Nowotny–Juza ZnLiAs, -2% biaxial strain in the (001) plane
functional: DFT (PBEsol)
remark: without LO-TO splitting
highest zone-center phonon: 352 cm-1

magnesium zinc oxide MgZn2O3 in I-4m2
functional: DFT (PBEsol)
remark: without LO-TO splitting
highest zone-center phonon: 579 cm-1

TaNbRu2 in P4/mmm
functional: DFT (PBEsol)
remark: without LO-TO splitting
highest zone-center phonon: 205 cm-1

IrO2 in P42/mnm, at 9 GPa
functional: PET-OMAD-S (machine-learned potential)
remark: without LO-TO splitting
highest zone-center phonon: 824 cm-1
measured: IrO2 (rutile, P42/mnm) at ambient pressure: highest zone-centre phonon = 752 cm⁻¹ (A1g, highest of Raman-active modes only, Raman scattering)

tungsten silicide WSi in Pm-3m
functional: DFT (PBEsol)
remark: without LO-TO splitting
highest zone-center phonon: 285 cm-1

half-Heusler BiNiY in F-43m
functional: PET-OMAD-S (machine-learned potential)
remark: without LO-TO splitting
highest zone-center phonon: 186 cm-1

niobium tungsten silicide NbWSi4 in P4/mmm
functional: r2SCAN meta-GGA
remark: without LO-TO splitting
highest zone-center phonon: 410 cm-1

In2BAs2Sb in I-4m2
functional: DFT (PBEsol)
remark: without LO-TO splitting
highest zone-center phonon: 447 cm-1

intermetallic Pt2CuAl in P3m1
functional: PET-OMat-S (machine-learned potential)
remark: without LO-TO splitting
highest zone-center phonon: 361 cm-1

cubic K3Sb in Fm-3m
functional: DFT (PBEsol)
remark: without LO-TO splitting
highest zone-center phonon: 116 cm-1

InAuPdGe in P3m1
functional: SevenNet-0 (machine-learned potential)
remark: doubtful: it relaxed to a cell whose proportions differ from the given one's by over 8%; without LO-TO splitting
highest zone-center phonon: 164 cm-1

HfTiCN in P4/mmm
functional: PET-OMAD-S (machine-learned potential)
remark: without LO-TO splitting
highest zone-center phonon: 667 cm-1

B2 GaRu in Pm-3m
functional: DFT (PBEsol)
remark: without LO-TO splitting
highest zone-center phonon: 223 cm-1

intermetallic LiAu3 in Pm-3m
functional: DFT (PBEsol)
remark: without LO-TO splitting
highest zone-center phonon: 303 cm-1

intermetallic AuAgIn in F-43m
functional: DFT (PBEsol)
remark: without LO-TO splitting
highest zone-center phonon: 142 cm-1

scandium gallium aluminum nitride ScGaAl2N4 in P-42m
functional: DFT (PBEsol)
remark: without LO-TO splitting
highest zone-center phonon: 699 cm-1

magnesium antimonide Mg3Sb2 in P-3m1
functional: DFT (PBEsol)
remark: without LO-TO splitting
highest zone-center phonon: 246 cm-1

c-Si, at 2 GPa
functional: PET-OMAD-S (machine-learned potential)
remark: without LO-TO splitting
highest zone-center phonon: 517 cm-1
measured: Si (diamond, Fd-3m) at ambient pressure: highest zone-centre phonon = 520.2 cm⁻¹ (single crystal, 298 K, Raman scattering)

γ-TiAl in P4/mmm, -3% biaxial strain in the (001) plane
functional: r2SCAN meta-GGA
remark: without LO-TO splitting
highest zone-center phonon: 314 cm-1

NbRuPtCu in P4mm
functional: PET-MAD-S 1.6 (machine-learned potential)
remark: without LO-TO splitting
highest zone-center phonon: 230 cm-1

C in Fd-3m
functional: DFT (PBE)
remark: without LO-TO splitting
highest zone-center phonon: 1290 cm-1
measured: highest zone-centre phonon = 1332 cm⁻¹ (diamond, single crystal, T2g, Raman)

hafnium niobium carbide HfNbC2 in P4/mmm
functional: PET-OMAD-S (machine-learned potential)
remark: without LO-TO splitting
highest zone-center phonon: 605 cm-1

hexagonal ZnTe in P63mc
functional: PET-OMAD-S (machine-learned potential)
remark: without LO-TO splitting
highest zone-center phonon: 185 cm-1
measured: ZnTe (zinc blende, F-43m): highest zone-centre phonon = 177 cm⁻¹ (single crystal, 300 K, off-resonance Raman)

TiWRuAg in P4mm
functional: DFT (PBEsol)
remark: without LO-TO splitting
highest zone-center phonon: 260 cm-1